Simulation summary

We ran HSE on tetragonal LiBaAl$_3$N$_4$ [I4$_1$/a] and found that its calculated band gap is 3.68 eV. We ran r²SCAN on the (210) orthorhombic YPdSb surface [Pnma] (remark: on (210), next to Pd and Y) and found that its r2SCAN energy of H$_2$ fragments coadsorbed on neighboring sites is -0.11 eV. We ran r2SCAN+U on cubic Cs$_3$Mo$_{12}$O$_{36}$(AsO$_4$) [I23] and found that its elastic shear modulus is 10 GPa and its E-modulus is 26 GPa. When Sc5PdGe2 [Cmcm] is calculated with r²SCAN, the ΔH$_f$ is -0.83 eV per atom. We ran the study of a defect (r2SCAN, against HSE06's band edges) on a Zn dopant on a Ga site (ZnGa) in monoclinic Li$_3$Ag$_2$AuGa$_6$O$_{12}$ [C2/m] and found that its defect formation energy E$_f$ (E$_F$ at midgap, most favorable chemical potentials) is -0.24 eV. When the (10-2) surface of Cd2B2O5 [P-1] is calculated with r²SCAN, the surface energy σ is 0.46 J m⁻². When rhombohedral Y$_2$BiScO$_6$ [R$\bar{3}$] is calculated with r²SCAN (remark: without LO-TO splitting), the highest phonon wavenumber at q = 0 (without LO–TO splitting) is 606 1/cm. When monoclinic NaBa$_7$Sr$_{16}$Fe$_{16}$N$_{32}$ [Pm] is calculated with r²SCAN, the ρ is 4.59 g cm⁻³, the decomposition energy (negative if stable) is 36 meV per atom, the cohesive energy (E$_{coh}$) is 4.42 eV per atom and the density of states at the Fermi level is 0.13 per eV per atom. We ran r2SCAN+rVV10, against HSE06's band edges on a Zn dopant on an Al site (ZnAl) in tetragonal ordered AlSb$_{0.5}$P$_{0.5}$ [I$\bar{4}$2d] and found that its Zn acceptor level above the valence band maximum is 0.16 eV and its distance of the deepest charge transition level from the closer band edge is 0.16 eV. We ran r²SCAN on trigonal CuW$_2$N$_3$ [P$\bar{3}$m1] and found that its V/N is 10.7 Å^3/atom. When HfSn4O10 [Cmmm] is calculated with the study of doping limits (r2SCAN, against HSE06's band edges), the p-type pinning level E$_{pin}$ − E$_{VBM}$ is 0.59 eV and the n-type doping limit below the CBM is -1.76 eV. When rhombohedral FeMo(BO$_3$)$_2$ [R$\bar{3}$] is calculated with r2SCAN+U, the bulk elastic modulus is 195 GPa. When tetragonal Rh$_2$Pd$_6$Zn$_6$Te [P4mm] is calculated with HSE, the calculated band gap is 0.00 eV. We ran an estimate of Ce³⁺'s light (PBEsol ΔSCF and a learned potential's force constants, scaled to measurement) on tetragonal ordered Sr$_{0.5}$Ca$_{0.5}$O [P4/mmm] and found that its estimated E$_{em}$ (Ce³⁺, 5d→4f) is 2.23 eV. We ran r²SCAN on orthorhombic Zr$_3$TaN$_2$ [Cmcm] and found that its ΔH$_f$ is -1.26 eV per atom. We ran r²SCAN on Al2WO6 [Pnma] and found that its ΔH$_f$ is -2.85 eV per atom.